Within r2SCAN, CrPd2Ag [P4/mmm] (under an applied pressure of 16 GPa) is found to have a theoretical band gap Eg of 0.00 eV. Ba2Ag2O2Se [Immm] was studied in r2SCAN, where its theoretical band gap Eg equals 0.52 eV. Within PBEsol+DMFT, MoCo [Pm-3m] (fixed TiCo cell) is found to have a theoretical band gap Eg of 0.00 eV. HfZn3Ga3 [R-3m] was studied in PBEsol, where its theoretical band gap Eg equals 0.00 eV. Within HSE06, Mg7Zn [P-6m2] is found to have a theoretical band gap Eg of 0.00 eV. Rh2CoPtAl4 [R-3m] (+2% biaxial strain in (0001), no Poisson relaxation) was studied in HISS, where its theoretical band gap Eg equals 0.00 eV. Rh2Pd3 [R-3m] (under an applied pressure of 8 GPa) was studied in SG4, where its theoretical band gap Eg equals 0.00 eV. monoclinic Ba2BiTaO6 (-3% uniaxial strain parallel to [010]) was studied in PBE0, where its theoretical band gap Eg equals 4.03 eV. Experiment gives Ba2BiTaO6 (R-3) a band gap of 3.2 eV (film, 40 nm, optical absorption). Within r²SCAN+SOC, ZnTe [F-43m] is found to have a theoretical band gap Eg of 1.44 eV. Experimentally, it has a band gap of 2.26 eV (cubic, 300 K). Within HLE17, VMo2S4Te2 [P3m1] (fixed WMo2S4Te2 cell) is found to have a theoretical band gap Eg of 0.00 eV. Ta4Ga3Al [Pmm2] (+1.5% axial strain along [001] at fixed cross-section) was studied in HISS+SOC, where its theoretical band gap Eg equals 0.00 eV. In5C3N [P6_3mc] ((10-10) biaxial strain, ε = +0.75%) was studied in r2SCAN, where its theoretical band gap Eg equals 0.00 eV. Within GW (G0W0 from r²SCAN), GaBP2 [P3m1] is found to have a theoretical band gap Eg of 1.01 eV. Within PBEsol, CaAu4P2 [Cmmm] is found to have a theoretical band gap Eg of 0.00 eV. Cd3BN3 [P4/mmm] was studied in PBEsol, where its theoretical band gap Eg equals 0.00 eV. Within DD-PBE0, F [Cmce] is found to have a theoretical band gap Eg of 10.20 eV. Pt4SiGe3 [Pmm2] was studied in PBEsol, where its theoretical band gap Eg equals 0.00 eV. Within rSCAN, SrPtGe3 [I4mm] (-4.5% biaxial strain in the (001) plane, other dimensions held) is found to have a theoretical band gap Eg of 0.00 eV. Experiment gives unstrained SrPtGe3 (BaNiSn3 type, I4mm) a band gap of 0 eV (a metal, no gap). Within HSE06, AlTaO4 [P1] is found to have a theoretical band gap Eg of 4.50 eV. Within LDA, CuNi5Sb2 [I4/mmm] is found to have a theoretical band gap Eg of 0.00 eV. Within LDA, Ba2TiSnS6 [P4mm] (remark: doubtful: it relaxed to a cell whose proportions differ from the given one's by over 8%) is found to have a theoretical band gap Eg of 0.00 eV. Pt2Pd3Si4 [P3m1] (at 5 GPa) was studied in HISS, where its theoretical band gap Eg equals 0.00 eV. Within HSE06, Sn2Se3Te [P3m1] is found to have a theoretical band gap Eg of 0.00 eV. Within PBEsol, Co3Zn [Imm2] is found to have a theoretical band gap Eg of 0.00 eV.